Calculated properties

Q: What does r2SCAN+rVV10 give for RhSeBr in P3m1?
A: The formation energy is -0.66 eV per atom.

Q: What does HSE06+D3 give for Hf3Br2Cl4 in P3m1 (-0.75% biaxial strain in the (0001) plane)?
A: The strain normal to the (0001) plane is 0.308 %.

Q: What does r2SCAN+SOC give for Ba1 Cd1 Pd2 in Pmmn?
A: The density of states within about 0.2 eV of the Fermi level is 0.378 states/eV per atom.

Task: estimate the DFT (LDA) result for Al2 B2 Co3 in Cmmm (remark: doubtful: it includes the strain energy of another functional's geometry).
Answer: formation energy -0.50 eV per atom

Q: What does DFT (r2SCAN) give for ordered Cs0.5Rb0.25K0.25CdP in C2/m (-1% equibiaxial strain in (010))?
A: The volume is 30.4 Å³ per atom.

Q: What does hybrid DFT (HSE06) give for Be2HgSe3 in Cc?
A: The computed smallest direct gap is 2.589 eV.

Q: What does r2SCAN+D3(BJ) give for Sn4Ta4TeSe3 in I4mm (-2% biaxial strain in the (001) plane)?
A: The density of states within about 0.4 eV of the Fermi level is 0.473 states/eV per atom and the mean in-plane stress, positive in tension is -3.387 GPa.

Q: What does hybrid DFT (HSE06) give for Ba1 N2 Zr1 in P4/nmm (-1.5% strain applied along the [001] axis) (remark: doubtful)?
A: The electron effective mass is 0.32 electron masses.

Task: estimate the vdW-DF2 result for C1 Mo1 N1 Ta1 in P3m1 (ordered P3m1 structure with 19% unlike-atom pairs) (remark: doubtful: it includes the strain energy of another functional's geometry).
Answer: energy relative to the P3m1 order with 12% unlike pairs 6.511 meV/atom

Task: estimate the revTPSS result for SrSn2Se3 in Immm.
Answer: formation energy -1.03 eV per atom

Task: estimate the mBEEF result for PbSn2S3 in P-3m1 (remark: doubtful: the gap is so narrow that the bands may be crossed or inverted).
Answer: computed band gap 0.07 eV

Q: What does DFT-PBEsol give for Lu1 Ni1 Si1 in I41md (cell parameters taken from CeNiSi)?
A: The density of states within about 0.2 eV of the Fermi level is 0.674 states/eV per atom, the shear modulus (Hill average) is 41.07 GPa, the Young's modulus (Hill average) is 106.3 GPa, the elastic constant C11 is 127.6 GPa, the elastic constant C12 is 52.15 GPa and the elastic constant C13 is 68.26 GPa.

Q: What does HSE06@PBE give for Cs2Te3 in Cmc21 (+2% uniaxial strain along [100], other dimensions held)?
A: The computed band gap is 1.09 eV.

Q: What does DFT (r2SCAN) give for ordered RuSi0.75Ge0.25 in R3 (-1.2% strain applied along the [1-100] axis)?
A: The energy relative to the unstrained cell is 1.755 meV/atom and the uniaxial stress, positive in tension is -3.523 GPa.

Q: What does hybrid DFT (HSE06) give for Hf2W in C2/m?
A: The density of states within about 0.2 eV of the Fermi level is 0.578 states/eV per atom.

Q: What does MACE-MPA-0 (machine-learned potential) give for C1 Si3 Sn4 in Amm2?
A: The shear modulus (Hill average) is 24.46 GPa, the Young's modulus (Hill average) is 65.22 GPa, the Poisson's ratio (Hill average) is 0.333, the Vickers hardness (empirical estimate) is 3.693 GPa, the longitudinal speed of sound in a polycrystal is 4.506 km/s and the transverse speed of sound in a polycrystal is 2.253 km/s.

Task: estimate the OFR2 result for Co1 Hf1 Pd2 Si4 in Pm.
Answer: density of states within about 0.2 eV of the Fermi level 0.363 states/eV per atom

Q: What does r2SCAN+D3(BJ) give for C1 F1 I3 in Pnma (P = 4.5 GPa) (remark: doubtful)?
A: The hole mass (harmonic mean over directions) is 0.801 m_e.

Task: estimate the rMS-RPBEl result for metallic silver.
Answer: volume 17.3 Å³ per atom
In the lab, it shows a volume of 16.87 Å³/atom (diffraction).

Q: What does rVV10 give for C2 Cl4 N3 P1 in Cmcm (-3% strain applied along the [001] axis) (remark: doubtful)?
A: The electron effective mass is 2.95 electron masses.

Task: estimate the DFT (r2SCAN) result for elemental tin in Cmcm.
Answer: volume 38.1 Å³ per atom
In the lab, Sn (I41/amd) shows a volume of 27.06 Å³/atom (298 K, diffraction).

Task: estimate the DFT-PBEsol result for Mn4 Ni5 Pt1 in C2/m.
Answer: magnetic moment 1.72 μB per atom

Q: What does DFT-PBEsol give for Al2 Ir1 Ni2 Pt1 Ti2 in P-4m2?
A: The volume is 13.6 Å³ per atom.

Task: estimate the PET-OMAD-S (machine-learned potential) result for Sc4SSe5 in C2/m.
Answer: bulk modulus 44 GPa